DFT results

Calculations on NaAgGa2O4 (sodium silver gallium oxide) (space group P-3m1, no. 164) with r²SCAN yield a bulk modulus of 146 GPa.
With r2SCAN+rVV10, we obtain for SrSe3 (space group Pc) a bulk modulus of 34 GPa.
Calculations on Co6Al5Si (cobalt aluminum silicide) (space group Cmmm, no. 65) with r²SCAN yield a bulk modulus of 193 GPa.
Calculations on Zr4FeN2 (space group Cmcm) with r²SCAN yield a bulk modulus of 174 GPa.
Calculations on columbite CoNb2O6 with r2SCAN+U yield a bulk modulus of 161 GPa.
Calculations on YCr2AsO8 (space group Cm) with r2SCAN+U yield a bulk modulus of 74 GPa.
Calculations on NbSi2 (niobium silicide) (space group Cmcm, no. 63) with r²SCAN yield a bulk modulus of 162 GPa. As measured, NbSi2 (P6222) has a bulk modulus of 191.5 GPa (single crystal, resonant ultrasound spectroscopy).
Calculations on Zn3BeS4 (zinc beryllium sulfide) (space group P-43m, no. 215) with r²SCAN yield a bulk modulus of 83 GPa.
Calculations on La4Os6O19 (lanthanum osmium oxide) (space group I23, no. 197) with r²SCAN yield a bulk modulus of 144 GPa.
Calculations on ZnBeTe2 (space group P-4m2) with r²SCAN yield a bulk modulus of 54 GPa.
Calculations on Pr2Ga (space group Pnma) with r2SCAN+rVV10 yield a bulk modulus of 49 GPa.
Calculations on alpha-Hf2O(PO4)2 (space group C2/m) with r²SCAN yield a bulk modulus of 92 GPa.